Calculated properties

Q: What does DFT (LDA) give for TaNbN2 (P-6m2)?
A: The average volume per atom is 10.5 Å³ per atom.

Task: estimate the DFT-r2SCAN result for SnGe5N8 (Pm) (-3.6% biaxial strain in the (001) plane, other dimensions held).
Answer: elastic strain energy 42.04 meV/atom and ⟨σ_∥⟩ (tension positive) -14.25 GPa

Task: estimate the DFT-PBE result for ZrTiSi2 (Pmn21).
Answer: a-axis lattice constant 3.727 angstrom, cell parameter along the b axis 6.772 angstrom, c 5.183 angstrom, D_calc 4.957 g cm⁻³, nearest-neighbor distance averaged over all atoms 2.545 angstrom and minimum first-shell coordination distance d_min of Si 2.442 angstrom

Q: What does DFT-PBE give for NaAlNb2O6 (P4/mmm)?
A: The average volume per atom is 12.8 Å³ per atom.

Q: What does revPBE give for CsCl-type TiRh (remark: doubtful)?
A: The average Fermi velocity is 3.094 10⁵ m/s.

Experiment gives unstrained SrTiO3 (Pm-3m) a volume of 11.91 Å³/atom (diffraction).
Q: What does rigid-ion Morse (force field) give for cubic SrTiO3 (Pm-3m) (-1.2% uniaxial strain along [111])?
A: The average volume per atom is 12.0 Å³ per atom.

Task: estimate the DFT-PBE result for MnNiP (P-62m) (+1.6% biaxial strain in (11-20), no Poisson relaxation).
Answer: net magnetic moment μ 0.82 μB per atom

Q: What does GFN1-xTB (tight binding) give for ScTi3C4 (Cmmm)?
A: The bulk modulus K is 217 GPa.

Task: estimate the DFT-r2SCAN result for Na2ReCl6 (Fm-3m).
Answer: hole effective mass m_h* harmonically averaged over directions 1.559 m0 and maximum site-projected spin moment 2.469 μ_B

Q: What does DFT-r2SCAN give for Au2BiScO4 (P-3m1) ((0001)-plane biaxial strain: +0.75%)?
A: The calculated minimum direct energy gap is 2.279 eV.

Task: estimate the DFT-PBE result for L10 PtZn ((001)-plane biaxial strain: -1.2%) (remark: without LO-TO splitting).
Answer: highest phonon wavenumber at q = 0 (without LO–TO splitting) 193 cm^-1

Experiment gives CdTe (F-43m) a highest zone-centre phonon of 141 cm⁻¹ (Raman scattering).
Task: estimate the DFT-PBE result for wurtzite CdTe (P63mc) (remark: without LO-TO splitting).
Answer: highest phonon wavenumber at q = 0 (without LO–TO splitting) 138 cm^-1